DFT results

PtTeCl2 (#2) by rVV10 → formation energy -0.61 eV atom⁻¹
FeLa2LiO6 (#148), Lu substituting for La (Lu(La)), substituted fraction x = 1/8 by HSE06 (remark: not the ground state) → lattice parameter a 5.447 angstrom, cell length c 13.02 angstrom, doped-site bond distance d_avg, averaged over the 9 nearest neighbours 2.555 angstrom, relative variation of the volume per atom -0.269 %
Cu4P4As7N (#1) by PBEsol → mixing enthalpy with respect to I-42d CuPN2 and I-42d CuPAs2 87.82 meV per atom
(010) AgCoLa2 surface (#11), film 11.1 angstroms in thickness by PBEsol → surface energy per unit area 0.95 J/m2
(11-20) NiV2TiSi2 surface (#166), film 5.5 angstroms in thickness by r2SCAN+rVV10 (remark: doubtful) → work function 4.25 eV
CsGeTaS5 (#2) by r2SCAN+D3(BJ)-ATM+SOC (remark: doubtful: it includes the strain energy of another functional's geometry) → formation energy -1.08 eV atom⁻¹
LaPdSi (P63/mmc), (11-20) surface, 4.2 Å film by r2SCAN+rVV10+SOC → work function 3.67 eV
CuSrF4 (#140) by r2SCAN → lattice parameter a 5.659 angstrom, cell length c 10.59 angstrom; vs observed: a = 5.643, c = 10.672 Å (diffraction)
ZnNi2ScY (#44) by HSE06 → N(E) within ~0.2 eV of EF 0.477 states/eV per atom
(11-20) Al2MoZr3N2 surface (#156), film 4.8 angstroms in thickness by LDA → work function 3.65 eV
discandium carbide (#164), Sb substituting for Sc (Sb(Sc)), substituted fraction x = 1/18 by r2SCAN → N(E) within ~0.4 eV of EF 0.692 states/eV per atom
Pb2Cd3BaSr2Te8 (#12) by r2SCAN+rVV10 (remark: doubtful: it includes the strain energy of another functional's geometry) → mixing enthalpy with respect to P2/m SrBa2PbTe4 and P2/m SrCd2PbTe4 44.49 meV per atom